Simulation summary

Compound; Space group; Case; Theory; Remark; Computed bandgap [eV]; expt.
orthorhombic VW3; Cmmm; -; optB88-vdW; -; 0.00; -
orthorhombic BC2N; Pmm2; -; GW (G0W0 from PBE); -; 2.96; BC2N (phase not stated): band gap = 2.0 eV
monoclinic SnSi3O8; C2; -; hybrid DFT (HSE06); -; 5.27; -
orthorhombic KLaTi2O6; Amm2; uniaxial [100] strain of +2%, laterally clamped; DFT-PBE; -; 1.84; -
rhombohedral KZn2BO3Cl2; R32; (0001)-plane biaxial strain: +1.6%; DFT-PBEsol; -; 3.84; unstrained KZn2BO3Cl2 (R32): optical gap = 6.42 eV (UV absorption edge)
cubic SrBaTi2O6; Fm-3m; -; PW91; -; 1.76; Ba0.5Sr0.5TiO3 (alloy, Pm-3m): optical gap = 3.96 eV (film)
rhombohedral VGe2Bi; R3m; -; rev-vdW-DF2; -; 0.00; -
trigonal HfPtVTe6; P3m1; -; DFT (LDA); -; 0.00; -
orthorhombic Na3PS2Se2; Fmm2; -; HSEsol; -; 2.44; -
rhombohedral In2AlGaS6; R3; -; RPBE; -; 0.79; -
tetragonal KBiZr2O6; P4/mmm; -; DFT (LDA); -; 1.87; -
cubic HfO2; Fm-3m; -; PBE0@PBE; -; 6.26; HfO2 (amorphous): band gap = 5.7 eV (electron energy loss spectroscopy)
orthorhombic GeSi2O6; C222; -; hybrid DFT (HSE06); -; 6.56; -
orthorhombic Nb2Ti3N5; Immm; at the lattice parameters of Hf2Ti3N5; DFT-PBEsol; -; 0.00; -
HAlO2; -; two-dimensional crystal, uniaxial strain εyy = +2.4%, y in-plane and ⊥ shortest lattice vector; HSEsol; doubtful: the run may have ended in a false, metastable or unconverged electronic or spin state; 5.89; -
WMoS4; -; two-dimensional crystal, uniaxial strain εyy = +2%, y in-plane and ⊥ shortest lattice vector; vdW-DF-cx; -; 1.50; -
1T-RhTe2; P-3m1; (0001)-plane biaxial strain: +2.4%; DFT-PBE; -; 0.00; unstrained RhTe2 (pyrite type, Pa-3): band gap = 0 eV (a metal, no gap)
monoclinic ZnSnO3; C2/m; (100)-plane biaxial strain: +1.6%; DFT-PBE; -; 0.64; ZnSnO3 (phase not stated): band gap = 3.5 eV (1e+20 carriers per cm³)
trigonal Ga2PAs; P3m1; -; DFT-PBE; -; 0.67; Ga2PAs (alloy, F-43m): band gap = 2.0 eV (300 K)
LaYAu2Bi4; P4mm; -; DFT-PBE; -; 0.00; -
monoclinic In2GeO2; C2/c; -; DFT-PBEsol; -; 0.00; -
tetragonal BaSrHf2O6; P4/mmm; (001)-plane biaxial strain: -0.75%; DFT-PBE; -; 3.82; -
Mn2AuAl; Pmmm; -0.75% biaxial strain in the (001) plane; DFT-PBEsol; -; 0.00; -
monoclinic Si3CO8; C2; -; RPBE; -; 6.12; -
tetragonal ZrAgZnC2; I-4m2; (001)-plane biaxial strain: -2.4%; DFT-PBEsol; -; 0.00; -
monoclinic PtP2SnSe6; C2; -1% strain applied along the [001] axis; r2SCAN+rVV10; -; 0.66; -
hexagonal AlBP2; P-6m2; -; HSE06@PBE; -; 1.34; -
trigonal Mg2Zn4SSe5; P3m1; +1.6% (0001) biaxial strain, out-of-plane dimension fixed; HSE06@PBE; -; 2.36; -
trigonal Pt2SnTe6; P-3m1; -3% strain applied along the [1-100] axis; r2SCAN+D3(BJ); -; 0.00; -
monoclinic Ga3AlAs4; Pm; (001)-plane biaxial strain: +2%; HSE06@PBE; -; 1.18; Ga0.75Al0.25As (alloy, F-43m): band gap = 1.81 eV (film, 300 K, direct, reflectivity)
rhombohedral MoSeTe; R3m; +2.4% (0001) biaxial strain, out-of-plane dimension fixed; GW (G0W0 from PBEsol); -; 0.85; -
orthorhombic In2GaP2As; Imm2; -; GW (G0W0 from PBEsol); -; 1.16; -